Calculated properties

ordered Sn₀.₅Ge₀.₅O₂ (Pmmm, #47), +1.5% uniaxial strain along [100] by MACE-MPA-0 (machine-learned potential) → wavenumber of the lowest-lying optical phonon at the Brillouin zone centre (negative if imaginary) 90.86 cm⁻¹
TiTa₂Si₃C₆ (P3m1, #156), +3.6% shear strain between [0001] and [11-20] by DFT-r2SCAN → electronic density of states near the Fermi level (within about 0.4 eV) 0.288 states/eV per atom, E(ε) − E(0) 2.716 meV per atom, τ 2.016 GPa
CoC₂N₂S₂ (C2/m, #12) by PBE0 (remark: doubtful: the run may have ended in a false, metastable or unconverged electronic or spin state) → calculated energy gap 2.5 eV [expt.: band gap = 3.2 eV (powder, diffuse reflectance)]
Sn₂HfTe₆ (P3̄m1, #164), +2% biaxial strain in the (0001) plane, other dimensions held by HSE06+D3(BJ) → calculated energy gap 0.0 eV
ordered HfZr₀.₅Ti₀.₅Si (Fmm2, #42) by optB86b-vdW → heat of formation -0.7 eV atom⁻¹
MgY2ScAs (P4/mmm) by DFT (LDA) (remark: without LO-TO splitting) → ω_max(Γ) 392 cm⁻¹
SnCdO₃ (R3c, #161) by DFT-PBEsol (remark: doubtful) → average ε_∞ 5.306, long-wavelength index of refraction (isotropic average) 2.304
MgCdSe2 (R3m) by DFT-r2SCAN → heat of formation -1.1 eV atom⁻¹
CuSrO₆I (P312, #149), +1.5% uniaxial strain along [1-100], other dimensions held by HISS → net magnetization 0.2 Bohr magnetons per atom
ordered In₁.₅Al₀.₅S₃ (Cm, #8), +2.4% shear strain between [100] and [010] by DD-r²SCANH (remark: doubtful: the cells may differ in a second way, such as a distortion that only some of them made, so their differences needn't come from the stated change) → calculated min. direct gap 2.297 eV
AgLa₂Si (Fm3̄m, #225) by DFT (LDA) → electronic density of states near the Fermi level (within about 0.2 eV) 0.923 states/eV per atom, ⟨v_F⟩ 2.554 10⁵ m/s
orthorhombic LaScO3 (Pnma) by PET-MAD-S 1.6 (machine-learned potential) → average volume per atom 13 Å^3/atom [expt.: volume = 13.31 Å³/atom (diffraction)]
L21 AlFeCo₂, -3% biaxial strain in the (001) plane by SevenNet-0 (machine-learned potential) (remark: without LO-TO splitting) → ω_max(Γ) 328 cm⁻¹
ordered Ba₀.₅Sr₀.₅Ru₂P₂ (Cmmm, #65) by DFT-PBEsol → longitudinal wave velocity of the polycrystalline aggregate 5.073 km/s, shear sound speed (polycrystalline) 2.893 km/s, Debye temperature (elastic) 361.4 K
SrGeTeO₆ (P312, #149), on the lattice of SrSnTeO6 by rev-vdW-DF2 → calculated min. direct gap 2.499 eV
WRb₃O₃F₃ (R3, #146) by DFT-PBEsol → C33 34.51 GPa, C44 16.68 GPa, VRH Poisson's ratio 0.326, longitudinal wave velocity of the polycrystalline aggregate 3.215 km/s, shear sound speed (polycrystalline) 1.633 km/s, Debye temperature (elastic) 204.6 K
Ir₆Hf₃MnMg₂ (Immm, #71) by DFT-PBEsol → net magnetization 0.4 Bohr magnetons per atom
BiAlO₂ (C2/m, #12) by DFT-PBEsol → average volume per atom 14 Å^3/atom
Hf4AgCu (P4/mmm) by DFT-r2SCAN → heat of formation -0.1 eV atom⁻¹
AlSr₂BaO (P4/mmm, #123) by revTPSS → average volume per atom 29 Å^3/atom
PbTe (P6₃/mmc, #194), +1.2% biaxial strain in the (11-20) plane by DFT-HSE06 → calculated min. direct gap 0.580 eV [expt.: unstrained PbTe (rocksalt, Fm-3m): smallest direct gap = 0.32 eV (300 K)]
K3Cu3P2 (R-3m) by DFT-PBEsol → K_0 31 GPa
BaNbNO2 (P4mm) by DFT-r2SCAN → G_VRH 68.19 GPa, Hill Young's modulus E_H 168.8 GPa, C11 293.8 GPa, C12 109.0 GPa, C13 82.56 GPa
Sb₄GaNAs₄ (I4̄, #82) by DFT-PBEsol → heat of formation 0.2 eV atom⁻¹